Simulation summary

rhombohedral Pd [R-3m] / WC / mean atomic volume 15 Å^3/atom [experiment: Pd (Fm-3m): volume 14.75 Å³/atom (diffraction)]
tetragonal Nb8CuAg3 [I4mm] / PET-OMAD-S (machine-learned potential) / K0 152 GPa
orthorhombic AgCNTe [Pnnm] / GW (G0W0 from HSE06) / computed direct band gap 3.531 eV
monoclinic KY2NbO6 [C2/m], in the KLa2NbO6 lattice / HSE06 / computed band gap 5.3 eV
cubic Laves phase LaNi2 / r2SCAN / lowest Γ-point phonon frequency excluding acoustic modes (imaginary reported as negative) 98.81 cm⁻¹
L12 Pt3Ag, under biaxial strain of +2.4% in the (001) plane / PBEsol (remark: doubtful) / E_strain 9.912 meV/atom
1T-HfS2 [P-3m1], pressure: 4 GPa / evGW0@PBEsol / computed direct band gap 2.738 eV
hexagonal MgCuLa [P-62m] / HSE06 / computed band gap 0.0 eV
tetragonal HfAg5 [P4/mmm] / vdW-DF2 / mean atomic volume 20 Å^3/atom
orthorhombic Ta5Nb3Pt2 [Amm2] / PBEsol / near-Fermi-level density of states (DOS, window half-width ≈ 0.4 eV) 1.016 states/eV per atom / polycrystalline shear modulus in the Voigt-Reuss-Hill approximation 56.06 GPa / Hill-averaged Young's modulus 154.7 GPa / highest zone-center phonon frequency of the computed cell 219.7 cm⁻¹ / alloy formation enthalpy from the Fmmm parent compounds Nb4Pt and Ta4Pt 2.284 meV/atom / νH 0.380
LaIrZn [P-6m2] / PET-OMat-S (machine-learned potential) / heat of formation -0.6 eV atom⁻¹
rhombohedral Li3MoO3F3 [R3] / DD-PBE0 / computed direct band gap 7.687 eV
orthorhombic LaScO3 [Pnma], (001) biaxial strain, ε∥ = +1.6%, ε⊥ = 0 / r2SCAN / computed direct band gap 4.472 eV [experiment: unstrained LaScO3 (Pnma): band gap 6.0 eV (onset of optical conductivity)]
orthorhombic BaVN3 [Cmcm] / r2SCAN / heat of formation -1.0 eV atom⁻¹
Ba4MgZn3Al2 [Cm] / HSE06 / mean atomic volume 32 Å^3/atom
HfZr2N3 [P-6m2], on the lattice of HfNb2N3 / BEEF-vdW / computed band gap 0.0 eV